Computed values

Crystal, Space group, Case, Theory, Remark, Computed band gap [eV], observed
Na2CdSnS4, C2, -, r2SCANh, -, 3.08, -
Fe2Ge3 (iron germanide), #116, -, BLYP, -, 0.30, -
Sr(NO3)2, Pa-3, -, rVV10, -, 3.70, -
FeSi-type OsSi, #198, geometry optimized with r2SCAN, G0W0 from r2SCAN, -, 0.95, "band gap = 0.34 eV (cubic FeSi type, 300 K)"
C, Fd-3m, on the r2SCAN structure, G0W0 from PBE, -, 5.63, "band gap = 5.47 eV (diamond, undoped)"
α-Bi2Te3, -, using the r2SCAN-rVV10 relaxed structure, DD-RSH-CAM, "without spin–orbit coupling, which may invert its bands", 0.71, band gap = 0.15 eV (0 K)
sulvanite Cu3VS4, P-43m, on the r2SCAN structure, DD-r2SCANH with spin-orbit coupling, -, 2.14, "optical gap = 1.3 eV (at an unstated temperature, by infrared absorption)"
cotunnite-type SnCl2, Pnma, on the r2SCAN+rVV10 structure, GLLB-SC, -, 4.87, band gap = 3.9 eV